Simulation summary

crystal & space group & case & theory & remark & result & measured \\
\hline
tetragonal InN5Sc2Y2 & I4/mmm, No. 139 & -0.5% biaxial strain in the (001) plane & DFT (PBE) & - & atomic volume 13.1 A^3/atom & - \\
Ga4Al4P3As5 & Pm & +1.6% uniaxial strain along [010], other dimensions held & HSE06@PBE & - & theoretical direct gap Eg,dir 1.686 eV & - \\
tetragonal Ba2O6TiZr & P4/mmm, No. 123 & -2% uniaxial strain along [110] & SCAN & - & theoretical energy gap 2.34 eV & unstrained Ba2O6TiZr (alloy, Pm-3m): band gap 3.3 eV (diffuse reflectance) \\
monoclinic GeN4Si2 & Pm, No. 6 & -1% biaxial strain in the (001) plane & DFT (PBE) & - & a-axis lattice constant 7.732 Å; length of lattice vector b 2.965 Å; lattice constant c 7.864 Å; theoretical density 3.899 g/cm³; average nearest-neighbor distance 1.758 Å; shortest bond length from Ge to its first coordination sphere 1.819 Å & - \\
GeSe2Sn & - & isolated sheet & DFT-LDA & doubtful: it includes the strain energy of another functional's geometry & ΔEf -0.23 eV per atom & - \\
monoclinic KMnS2 & C2/c, No. 15 & +1.6% uniaxial strain along [100] & DFT (PBE) & - & net magnetization 0.50 μB/atom & - \\
rhombohedral BaHfMn2O6 & R3, No. 146 & - & DFT (PBE) & - & ΔEf -2.39 eV per atom & - \\
Sr2CoVO6 & P4/mmm & - & DFT (PBEsol) & - & ΔEf -2.42 eV per atom & - \\
monoclinic CuGaO8W2 & P2, No. 3 & -1.5% biaxial strain in the (100) plane & CHGNet 0.3.0 (machine-learned potential) & - & strain energy per atom 2.878 meV atom⁻¹; mean in-plane stress (negative in compression) -2.782 GPa & - \\
monoclinic GaIn7NSb7 & Cm, No. 8 & - & DFT (PBEsol) & - & D(E) averaged from about 0.4 eV below to about 0.4 eV above EF 0.171 states/eV per atom & - \\
cubic Laves phase Au2Na & - & -0.5% biaxial strain in the (001) plane & PET-MAD-S 1.6 (machine-learned potential) & - & strain energy per atom 0.283 meV atom⁻¹; mean in-plane stress (negative in compression) -0.448 GPa & - \\
tetragonal O6RuSr2Ti & P4/mmm, No. 123 & - & HSE06 hybrid DFT & - & largest single-site spin moment (m_max) 1.434 Bohr magnetons & - \\
monoclinic FeLi2S3 & Cm, No. 8 & - & DFT (PBEsol) & - & net magnetization 0.00 μB/atom & - \\
P2Te4Ti3Zr & - & isolated sheet, +1.5% biaxial strain in its plane & DFT (PBEsol) & - & workfunction 5.11 eV & - \\
trigonal CSiSnV & P3m1, No. 156 & - & DFT-LDA & doubtful: it includes the strain energy of another functional's geometry & ΔEf 0.60 eV per atom & - \\
monoclinic O6Te2TiZr3 & Pm, No. 6 & - & r2SCAN meta-GGA & - & atomic volume 16.9 A^3/atom & - \\
TaVS5 & Pmm2 & at 9 GPa & r2SCAN meta-GGA & - & theoretical energy gap 0.00 eV & - \\
cubic SnTi3 & Pm-3m, No. 221 & - & MACE-MPA-0 (machine-learned potential) & - & wavenumber of the lowest-lying optical phonon at the Brillouin zone centre (negative if imaginary) 128.2 cm⁻¹ & - \\
rhombohedral GaInO3 & R3c, No. 161 & +1.6% uniaxial strain along [11-20] & DFT (PBEsol) & - & a-axis lattice constant 5.257 Å; lattice constant c 13.75 Å; theoretical density 6.965 g/cm³; average nearest-neighbor distance 1.980 Å; shortest bond length from Ga to its first coordination sphere 1.941 Å; maximum first-shell bond length around gallium 2.127 Å & - \\
Pb2SSe & - & isolated sheet, +4% uniaxial strain along a shortest lattice vector & vdW-DF-cx & - & theoretical direct gap Eg,dir 1.265 eV & - \\
trigonal GeSi2 & P-3m1, No. 164 & -1.2% uniaxial strain along [1-100] & GFN1-xTB (tight binding) & - & atomic volume 22.6 A^3/atom & - \\
monoclinic C5Ca4Fe2Ni & C2/m, No. 12 & - & DFT (PBE) & - & net magnetization 0.00 μB/atom & - \\
trigonal CGe2Si4Sn & P3m1, No. 156 & P3m1 order with 27% unlike pairs & GFN1-xTB (tight binding) & - & theoretical energy gap 0.00 eV & - \\
monoclinic As2CrKS7 & C2, No. 5 & - & DFT (PBEsol) & - & largest single-site spin moment (m_max) 2.680 Bohr magnetons & - \\